DFT results

Co2ZrSb2 (P-3m1), pressure: 1.5 GPa by vdW-DF3-opt2 => volume 18.0 Å³ per atom
La3Ni2S6 (I4/mmm) by HSEsol => density of states within about 0.4 eV of the Fermi level 0.165 states/eV per atom
Cu5Co7 (P3m1) by MACE-MPA-0 (machine-learned potential) (remark: without LO-TO splitting) => highest zone-center phonon frequency 245 cm⁻¹
C8H7SbS2 (P21) by r²SCAN+D3(BJ) => density 2.003 g/cm³, mean distance to the nearest neighbour 1.252 Å, lattice constant a 4.449 Å, lattice constant b 8.569 Å, lattice constant c 12.74 Å, β of the conventional cell 99.24 °
InCoSc2 (P4/mmm) by DFT-r2SCAN (remark: without LO-TO splitting) => highest zone-center phonon frequency 264 cm⁻¹
Cu2Ba3O5 (Immm) by PBEsol+DMFT => largest lasting moment of a d shell in the paramagnet 0.152 μB, largest instantaneous moment of a d shell 0.699 μB, mass enhancement of the quasiparticles 1.393
TiW (Cmm2) by DFT-PBEsol => volume 15.8 Å³ per atom
6H-zinc sulfide by DFT-HSE06 => volume 19.9 Å³ per atom [measured: ZnS (16-layer polytype, P63mc): volume 19.78 Å³/atom (diffraction)]
C3H3IN2O3 (P21/m), pressure: 3 GPa by mBJ => calculated smallest direct gap 2.980 eV
CuBaAsF (P4/nmm) by DFT-r2SCAN => formation energy -1.95 eV per atom
Ba2SnTe3 (C2/c), +1.5% biaxial strain in the (001) plane, other dimensions held by DFT-HSE06 => mean distance to the nearest neighbour 3.250 Å, shortest distance from Ba to its first shell of neighbours 3.475 Å, longest distance from Ba to its first shell of neighbours 3.555 Å
chalcopyrite zinc germanium arsenide, uniaxially strained by +2.4% along [100] by DFT-HSE06 => volume 22.9 Å³ per atom [measured: unstrained ZnGeAs2 (I-42d): volume 22.40 Å³/atom (diffraction)]